First-principles data

compound & space group & system & lab value & theory & remark & result \\
\hline
C2 Ca1 Co1 O6 & R-3 & sulfur-on-oxygen substitution, 1 in 24 & - & HSE06 & - & unit-cell edge length a 4.887 angstrom; c 16.35 angstrom; average distance from the dopant site to its nearest neighbor 1.713 angstrom; ΔV/V (per-atom volumes) 3.436 % \\
Ga6 Pu1 & P4/nbm & lead-on-gallium substitution (5-fold site), 1 in 24 & - & PBEsol & not the ground state & unit-cell edge length a 5.924 angstrom; c 7.610 angstrom; average distance from the dopant site to its 5 nearest neighbors 2.778 angstrom; ΔV/V (per-atom volumes) 3.024 % \\
C1 N2 Ti1 Zr2 & P3m1 & hafnium-on-zirconium substitution (next to 3 C and 3 N), 1 in 8 & - & r2SCAN & - & unit-cell edge length a 3.202 angstrom; c 7.770 angstrom; average distance from the dopant site to its 6 nearest neighbors 2.280 angstrom; ΔV/V (per-atom volumes) -0.447 % \\
Mo1 Nb1 S3 Se1 & P1 & chlorine-on-selenium substitution, 1 in 6 & - & r²SCAN+D3(BJ) & - & unit-cell edge length a 3.285 angstrom; b-axis lattice constant 5.697 angstrom; c 6.386 angstrom; average distance from the dopant site to its 3 nearest neighbors 2.515 angstrom; ΔV/V (per-atom volumes) -0.407 % \\
Te4 Ti1 Zr1 & P2/m & yttrium-on-zirconium substitution, 1 in 4 & - & r²SCAN+rVV10 & - & unit-cell edge length a 6.615 angstrom; b-axis lattice constant 3.933 angstrom; c 6.828 angstrom; average distance from the dopant site to its 6 nearest neighbors 3.000 angstrom; ΔV/V (per-atom volumes) 1.811 % \\
barium hexafluoridorhodate(IV) (BaRhF$_{6}$) & R-3m & chlorine-on-fluorine substitution, 1 in 18 & - & r2SCAN & - & unit-cell edge length a 7.721 angstrom; c 7.256 angstrom; average distance from the dopant site to its nearest neighbor 2.191 angstrom; ΔV/V (per-atom volumes) 5.120 % \\
Mn3Fe3Co2Ni4 & P4mm & - & - & PBEsol & - & unit-cell edge length a 2.438 angstrom; c 21.14 angstrom \\
Cu2MoBr6 & R-3 & - & - & r²SCAN+D3(BJ) & - & unit-cell edge length a 6.567 angstrom; c 18.52 angstrom; density 5.061 g/cm³; average nearest-neighbor distance ⟨d$_{NN}$⟩ 2.366 angstrom; average layer spacing d$_{avg}$ 6.172 angstrom \\
CdSnZn2O4 & Pm & Ag substituting for Cd, 1 in 4 & - & r²SCAN+D3(BJ) & - & unit-cell edge length a 4.842 angstrom; b-axis lattice constant 3.300 angstrom; c 7.221 angstrom; average distance from the dopant site to its 4 nearest neighbors 2.411 angstrom; ΔV/V (per-atom volumes) -1.211 % \\
B2 Mg2 Rh5 V1 & P4/mbm & tantalum-on-vanadium substitution, 1 in 4 & - & r2SCAN & - & unit-cell edge length a 9.421 angstrom; c 2.902 angstrom; average distance from the dopant site to its 10 nearest neighbors 2.678 angstrom; ΔV/V (per-atom volumes) 1.334 % \\
Al2 La4 Zn1 & R-3m & - & - & r2SCAN & - & unit-cell edge length a 5.342 angstrom; c 25.89 angstrom; density 5.255 g/cm³; average nearest-neighbor distance ⟨d$_{NN}$⟩ 3.239 angstrom; shortest nearest-neighbor distance 3.230 angstrom \\
scandium monosilicide (ScSi) & P2$_{1}$/m & - & ScSi (Cmcm): density 3.363 g/cm³ (X-ray) & r2SCAN & - & unit-cell edge length a 3.997 angstrom; b-axis lattice constant 3.667 angstrom; c 5.338 angstrom; density 3.344 g/cm³; average nearest-neighbor distance ⟨d$_{NN}$⟩ 2.602 angstrom; mean nearest-neighbour (NN) distance of silicon for a coordination number of 2 2.431 angstrom \\
barium iridium trioxide (BaIrO$_{3}$) & C2/c & - & a = 5.746, b = 9.929, c = 14.343 Å (6-layer polytype, polycrystal, powder X-ray diffraction, on the paper's own axes) & r2SCAN & - & unit-cell edge length a 5.740 angstrom; b-axis lattice constant 9.919 angstrom; c 14.39 angstrom; cell angle beta (conventional cell) 91.67 degrees \\
α-Ga$_{4}$GeO$_{8}$ & - & molybdenum-on-gallium substitution (4-fold site), 25% Mo & - & r2SCAN & - & unit-cell edge length a 12.08 angstrom; b-axis lattice constant 2.907 angstrom; c 9.867 angstrom; average distance from the dopant site to its 4 nearest neighbors 1.996 angstrom; ΔV/V (per-atom volumes) 0.911 % \\
Cs2 F4 O2 Te1 & C2/m & - & - & r2SCAN & - & unit-cell edge length a 10.97 angstrom; b-axis lattice constant 6.287 angstrom; c 5.063 angstrom \\
La2MnCo3As4 & P-4m2 & Ge substituting for As (site 2 of 3), 1 in 16 & - & r2SCAN & not the ground state & unit-cell edge length a 4.207 angstrom; c 9.943 angstrom; average distance from the dopant site to its 4 nearest neighbors 2.375 angstrom; ΔV/V (per-atom volumes) 0.066 % \\
Sn1 Te8 Ti4 & I-4m2 & - & - & r2SCAN & - & unit-cell edge length a 8.137 angstrom; c 11.51 angstrom \\
PtNi2Cu4 & R3m & Fe substituting for Ni (site 1 of 2), 25% Fe & - & PBEsol & - & unit-cell edge length a 2.581 angstrom; c 43.16 angstrom; average distance from the dopant site to its 12 nearest neighbors 2.555 angstrom; ΔV/V (per-atom volumes) 0.678 % \\
plutonium bismuthide (PuBi) & Fm-3m & yttrium-on-plutonium substitution, 1 in 16 & - & PBEsol & - & unit-cell edge length a 6.301 angstrom; average distance from the dopant site to its 6 nearest neighbors 3.146 angstrom; ΔV/V (per-atom volumes) -0.131 % \\
Cr$_{2}$AlB$_{2}$ MAB phase & - & vanadium-on-chromium substitution, 10% V & - & r2SCAN & - & unit-cell edge length a 2.920 angstrom; b-axis lattice constant 11.01 angstrom; c 2.924 angstrom; average distance from the dopant site to its 6 nearest neighbors 2.190 angstrom; ΔV/V (per-atom volumes) 0.910 % \\
Si13C & Imm2 & P substituting for Si (site 3 of 7), 7.69% P & - & r2SCAN & - & unit-cell edge length a 3.822 angstrom; b-axis lattice constant 26.09 angstrom; c 5.121 angstrom; average distance from the dopant site to its nearest neighbor 1.840 angstrom; ΔV/V (per-atom volumes) -1.586 % \\
WAu & Pm-3m & - & - & r2SCAN & - & unit-cell edge length a 3.213 angstrom; density 19.06 g/cm³; average nearest-neighbor distance ⟨d$_{NN}$⟩ 2.783 angstrom; shortest nearest-neighbor distance 2.783 angstrom \\
As1 Hf1 Sb1 Zr1 & P6$_{3}$mc & - & - & r2SCAN & - & unit-cell edge length a 3.919 angstrom; c 13.25 angstrom \\
Ag1 F4 Na1 O4 V2 & P2/c & zinc-on-silver substitution, 1 in 4 & - & r2SCAN & - & unit-cell edge length a 9.987 angstrom; b-axis lattice constant 5.859 angstrom; c 4.949 angstrom; average distance from the dopant site to its 6 nearest neighbors 2.215 angstrom; ΔV/V (per-atom volumes) -2.108 % \\